| compound | space group | method | calculated band gap [eV] | measured |
|---|---|---|---|---|
| Cu2GeTeS2 | Imm2 | HSE06 | 1.0 | - |
| Ba3MgRu2O9 | P-3m1 | HSE06 | 2.5 | - |
| Mg₂HfTiN₄ | P2/m, no. 10 | HSE06 | 1.6 | - |
| SrSnSe₃ | Pnma, no. 62 | HSE06 | 0.7 | - |
| Li₆ZnGe₂ | C2/m, no. 12 | r2SCAN | 0.0 | - |
| La₃Pt₄In₂Ge₂ | P-3m1, no. 164 | r2SCAN | 0.0 | - |
| LaTc₃O₁₂ | R3c, no. 161 | HSE06 | 4.9 | - |
| MgZr2TiC | P4/mmm | r2SCAN | 0.0 | - |
| NaTi₂Cl₆ | C2/m, no. 12 | HSE06 | 1.0 | - |
| C₁₈H₁₈N₂S₂ | Cc, no. 9 | HSE06 | 3.7 | - |
| CaReN₃ | C2/c, no. 15 | r2SCAN | 2.2 | - |
| Na₂InVF₆ | P1, no. 1 | HSE06 | 3.3 | - |
| In3Ga2Sn2 | C2/m | r2SCAN | 0.0 | - |
| Cs₂AgScI₆ | Fm-3m, no. 225 | HSE06 | 3.1 | - |
| CaSbO₂At | Cmcm, no. 63 | HSE06 | 3.0 | - |
| Li₆H₅F | C2/m, no. 12 | HSE06 | 5.0 | - |
| LiAg₂CaBr₆ | P-1, no. 2 | HSE06 | 0.4 | - |
| BaAgPuS3 | Cmcm | r²SCAN+rVV10 | 0.5 | - |
| La₅InGe₂ | I4/mcm, no. 140 | r2SCAN | 0.0 | - |
| LaSe₂ | Pma2, no. 28 | r²SCAN+rVV10 | 0.3 | LaSe2 (P21/c): band gap = 1.06 eV (film, optical transmission) |
| TlPaTeO6 | P-31c | HSE06 | 3.4 | - |
| Cu₃ZnMn₄O₁₂ | Im-3, no. 204 | HSE06 | 1.3 | - |
| Rb₃K₂AgF₆ | C2/m, no. 12 | HSE06 | 5.1 | - |
| Ac₂RuO₅ | I4/m, no. 87 | HSE06 | 2.4 | - |